Calculated properties

With r²SCAN+rVV10, we obtain for orthorhombic SnNa₂BrCl₃ (No. 44) a computed smallest direct band-gap energy Eg,dir of 1.77 eV.
With HSE06, we obtain for rhombohedral francium lead fluoride (FrPbF₃) (No. 160) a computed smallest direct band-gap energy Eg,dir of 4.25 eV.
Calculations on trigonal nickel gallium sulfide (NiGa₂S₄) (No. 164) with HSE06 yield a computed smallest direct band-gap energy Eg,dir of 2.09 eV. In the lab, it shows a smallest direct gap of 1.71 eV (0 K, direct absorption edge against temperature).
Calculations on rhombohedral MgSi₈C₈ (No. 166) with r²SCAN yield a computed smallest direct band-gap energy Eg,dir of 3.15 eV.
With HSE06, we obtain for tetragonal Hf₄O₅N₂ (No. 108) a computed smallest direct band-gap energy Eg,dir of 4.13 eV.
With HSE06, we obtain for tetragonal thallium yttrium telluride (TlYTe₄) (No. 125) a computed smallest direct band-gap energy Eg,dir of 1.61 eV.
With r²SCANh, we obtain for BN (F-43m) a computed smallest direct band-gap energy Eg,dir of 10.50 eV, a mass density of 3.53 g/cm3 and a decomposition energy (negative if stable) of 51 meV/atom. In experiments on it, the density is 3.49 g/cm³ (zincblende, ceramic, sintered compact). In experiments on BN (hexagonal (layered), P63/mmc), the smallest direct gap is 6.42 eV (film, 300 K, photocurrent excitation spectroscopy).
Calculations on orthorhombic ordered Sn₀.₂Ge₀.₈Se (No. 62) with r²SCAN+rVV10 yield a computed smallest direct band-gap energy Eg,dir of 1.11 eV.
With HSE06, we obtain for beta-Zn₂P₂O₇ (No. 12) a computed smallest direct band-gap energy Eg,dir of 6.46 eV, a mass density of 4.23 g/cm3 and a decomposition energy (negative if stable) of 29 meV/atom. When Zn2P2O7 (α, C2/c) is measured, the density is 4.13 g/cm³ (single crystal, X-ray density, X-ray diffraction).
With HSE06, we obtain for SrSc2S4 (Pnma) a computed smallest direct band-gap energy Eg,dir of 2.29 eV and a bandgap calculated with spin–orbit coupling (SOC) of 2.28 eV.
With HSE06+D3, we obtain for BaGaSiH (R3m) a computed smallest direct band-gap energy Eg,dir of 1.29 eV, a mass density of 4.75 g/cm3 and a decomposition energy (negative if stable) of 113 meV/atom.
With r²SCANh, we obtain for Bi2Ti2O7 (P41212) a computed smallest direct band-gap energy Eg,dir of 3.72 eV, a bandgap calculated with spin–orbit coupling (SOC) of 3.36 eV, a mass density of 7.40 g/cm3 and a decomposition energy (negative if stable) of 36 meV/atom. When Bi2Ti2O7 (Fd-3m) is measured, the band gap is 3.0 eV.